Calculated properties

With r2SCAN, we obtain for SrMg6Zn4 [P-6m2] an elastic constant C33 of 96.08 GPa, an elastic constant C44 of 36.56 GPa, a Voigt-Reuss-Hill Poisson ratio ν_VRH of 0.242, a speed of sound (longitudinal, polycrystalline) of 4.840 km s⁻¹, an aggregate shear-wave velocity V_S of 2.822 km s⁻¹ and an elastic-constant Debye temperature T_D of 337.0 K.
Calculations on CaPdAgSn₂ [No. 119] with PBEsol yield a V/N of 23.1 A^3/atom.
With HSE06, we obtain for Cu3TaS3Te [R3m] (+2% uniaxial strain along [1-100]) a theoretical min. direct gap of 3.128 eV, a harmonic average of the effective mass of holes over crystal directions of 0.622 m0, an energy relative to the unstrained structure of 1.135 meV/atom and an axial stress under uniaxial loading (tensile positive) of 1.035 GPa.
With HSE06, we obtain for Mn2AlB2 MAB phase [Cmmm] (+1.2% biaxial strain in the (100) plane) a V/N of 9.0 A^3/atom. As measured, unstrained Mn2AlB2 (Cmmm) has a volume of 9.35 Å³/atom (diffraction).
Calculations on KMgBiCl₆ [No. 149] (at 3 GPa) with rSCAN yield a theoretical band gap of 4.34 eV.
With AK13, we obtain for Zr₂SnS₆ [No. 164] (-2.4% biaxial strain in the (0001) plane) a harmonic average of the effective mass of holes over crystal directions of 0.527 m0.
Calculations on CdSn3O4 [I4mm] with OFR2 yield an average electron effective mass of 0.70 m0.
With PBEsol, we obtain for Cu3AsS4 [Pmc21] a heat of formation of -0.19 eV/atom. In experiments on Cu3AsS4 (phase not stated), the formation enthalpy is -172.2 kJ/mol (298 K, EMF).
With PET-OMAD-S (machine-learned potential), we obtain for alpha-magnesium pyrovanadate [No. 14] (-3% uniaxial strain along [010]) (remark: without LO-TO splitting) a highest Γ-point phonon frequency of 993 cm^-1.
With PBEsol, we obtain for La2Pd4P3 [I-4m2] an average DOS within approximately ±0.2 eV of the Fermi level of 0.212 states/eV per atom, a Hill shear modulus of 52.80 GPa, a Young's modulus (Voigt–Reuss–Hill average) of 140.4 GPa, an elastic constant C11 of 222.7 GPa, an elastic constant C12 of 87.63 GPa and an elastic constant C13 of 95.51 GPa.
Calculations on MgPt₄PdSb [No. 123] (+0.75% biaxial strain in the (001) plane) with PBEsol+DMFT yield a largest paramagnetic-state d-shell local moment at long times of 0.006 μB, a largest equal-time local magnetic moment of any d shell of 0.662 μB and a quasiparticle mass enhancement of 1.005.
Calculations on body-centered cubic strontium (-1.5% biaxial strain in the (111) plane) with r2SCAN yield an a-axis length of 4.769 Å, a density of 2.683 g cm⁻³, a mean nearest-neighbor separation of 4.113 Å, a minimum first-shell distance around Sr of 4.113 Å, a longest Sr bond length in the first coordination shell of 4.182 Å and a strain along the (111) plane normal of 0.357 %. In experiments on unstrained Sr (γ (bcc), Im-3m), a = 4.85 Å (high-temperature phase). In experiments on unstrained Sr (γ, bcc, Im-3m), the density is 2.52 g/cm³ (high-temperature phase, actual measurement temperature unclear).
Calculations on Mn₂FePb₃ [No. 65] (on the lattice of Mn2FeSn3) with LDA yield a net magnetic moment μ of 0.95 Bohr magnetons per atom.
Calculations on RbK₂Cu₃As₂ [No. 166] with BLYP yield a theoretical band gap of 1.39 eV.
Calculations on HfNbVTe₆ [No. 156] with MS-PBEl yield an average DOS within approximately ±0.2 eV of the Fermi level of 0.531 states/eV per atom, a DOS spin polarization near E_F of 27.38 % and a maximum local spin moment of 1.624 μB.
Calculations on Lu₈O₈H₇F [No. 160] (at 5 GPa) with HSE06 yield an average electron effective mass of 0.84 m0.
With PET-OMat-S (machine-learned potential), we obtain for Na2CuSnCl6 [R3] an elastic constant C44 of 6.79 GPa, a Voigt-Reuss-Hill Poisson ratio ν_VRH of 0.396, a speed of sound (longitudinal, polycrystalline) of 3.621 km s⁻¹, an aggregate shear-wave velocity V_S of 1.503 km s⁻¹ and an elastic-constant Debye temperature T_D of 173.7 K.
With PBEsol, we obtain for LiGaS₂ (lithium gallium disulfide) [No. 122] a bulk modulus B of 47 GPa.
Calculations on delafossite PdCoO₂ (+2% uniaxial strain along [0001]) with OFR2 yield a theoretical band gap of 0.00 eV. As measured, unstrained PdCoO2 (delafossite, R-3m) has a band gap of 0 eV (metallic, no gap).
With OFR2, we obtain for Ag2Cu3 [R-3m] a heat of formation of 0.11 eV/atom.
Calculations on CoPt2Ni5 [I4/mmm] (-0.75% uniaxial strain along [001]) with OFR2 yield a net magnetic moment μ of 0.70 Bohr magnetons per atom.
With PBEsol+D3(BJ), we obtain for P (elemental phosphorus) [No. 205] (at 3 GPa) (remark: doubtful) an average DOS within approximately ±0.4 eV of the Fermi level of 0.338 states/eV per atom.
With PET-OMat-S (machine-learned potential), we obtain for ScTa6Nb2 [P-3m1] (+2% uniaxial strain along [11-20]) an energy relative to the unstrained structure of 2.355 meV/atom and an axial stress under uniaxial loading (tensile positive) of 2.025 GPa.
Calculations on Ti₅Cu₃Pt₂ [No. 156] with mBEEF yield an average DOS within approximately ±0.2 eV of the Fermi level of 0.817 states/eV per atom.
Calculations on MnCoPt₆Ni₆ [No. 8] with MACE-MPA-0 (machine-learned potential) yield a heat of formation of -0.03 eV/atom.
Calculations on PdAsSe [No. 198] with PBEsol yield an average DOS within approximately ±0.4 eV of the Fermi level of 0.435 states/eV per atom.
With PBEsol, we obtain for ordered Ga₀.₆Al₀.₄P₀.₈Sb₀.₂ [No. 160] (-2.25% biaxial strain in the (11-20) plane) a reflectance at 589 nm of 36.14 %, an index of refraction at 589 nm of 3.994, an optical constant k at λ = 589 nm of 0.279, an index of refraction at 193 nm of 1.188 and an optical constant k at λ = 193 nm of 2.737.
Calculations on AgIn₃As₂S₂ [No. 115] with LDA yield a lowest optical-branch frequency at the BZ center (negative for an imaginary mode) of 36.21 cm^-1.
Calculations on PbSi₅ [No. 42] (-3% uniaxial strain along [100], other dimensions held) with r2SCAN yield an average DOS within approximately ±0.4 eV of the Fermi level of 0.123 states/eV per atom, an energy relative to the unstrained structure of 10.46 meV/atom and an axial stress under uniaxial loading (tensile positive) of -4.661 GPa.
With r2SCAN, we obtain for Sn3SeTe2 [I4/mmm] (+1.5% uniaxial strain along [001], other dimensions held) a mean nearest-neighbor separation of 3.086 Å, a minimum first-shell distance around Sn of 3.036 Å and a longest Sn bond length in the first coordination shell of 3.284 Å.
Calculations on VGeO₄ [No. 59] with LDA+U yield a net magnetic moment μ of 0.17 Bohr magnetons per atom.
With PET-MAD-S 1.6 (machine-learned potential), we obtain for Ga2B2N3As [R3m] (remark: doubtful: it includes the strain energy of another functional's geometry) a heat of formation of -0.46 eV/atom.